1. Na2SrAl4Si4O16 in Iba2: r2SCAN V/N 12.9 A^3/atom; vs lab value: volume 12.84 Å³/atom (diffraction)
2. Ba$_{15}$Hf$_{16}$GeO$_{48}$ in R3m: PBEsol crystallographic density D$_x$ 8.32 g/cm3, formation energy ΔE$_{cp}$ relative to the most competing phases 15 meV per atom
3. Ba$_4$Mo$_3$O$_{10}$ in I4/mmm: r2SCAN bulk modulus B 151 GPa
4. CaPdZn in Pnma: r2SCAN crystallographic density D$_x$ 5.89 g/cm3, formation energy ΔE$_{cp}$ relative to the most competing phases -17 meV per atom, cohesive energy E$_c$ 3.20 eV/atom, DOS at the Fermi level 0.35 per eV per atom